Computed values

formula & space group & experiment & method & remark & highest phonon wavenumber at q = 0 (without LO–TO splitting) [cm-1] \\
\hline
Ba3Ta5O15 & P4/mbm & - & r²SCAN & has imaginary modes; without LO-TO splitting & 849 \\
ThMn$_{2}$Ge$_{2}$ & I4/mmm & - & r²SCAN & without LO-TO splitting & 247 \\
CaTiSi2O7 & C2 & - & r²SCAN & without LO-TO splitting & 996 \\
Zn$_{2}$SiO$_{5}$ & Imm2 & - & r²SCAN & without LO-TO splitting & 1073 \\
Rb$_{6}$Si$_{10}$O$_{23}$ & Amm2 & - & r²SCAN & without LO-TO splitting & 1152 \\
orthorhombic perovskite LaGaO$_{3}$ & - & - & r²SCAN & without LO-TO splitting & 708 \\
BaY$_{2}$Si$_{2}$O$_{7}$F$_{2}$ & P$\bar{1}$ & - & r²SCAN & without LO-TO splitting & 1041 \\
H$_{2}$O & Cmc2$_{1}$ & H2O (I41/amd): highest zone-centre phonon 3477 cm⁻¹ (powder, 100 K, Raman scattering) & r²SCAN+rVV10 & without LO-TO splitting & 3393 \\
Ba2Hf3O8 & C2/m & - & r²SCAN & without LO-TO splitting & 665 \\
Y$_{3}$Au$_{3}$Sb$_{4}$ & I$\bar{4}$3d & - & r²SCAN & without LO-TO splitting & 172 \\
La$_{4}$N$_{2}$S$_{3}$ & Pnnm & - & r²SCAN & without LO-TO splitting & 514 \\
beta-Hg(IO$_{3}$)$_{2}$ & - & - & r²SCAN+rVV10 & without LO-TO splitting & 790 \\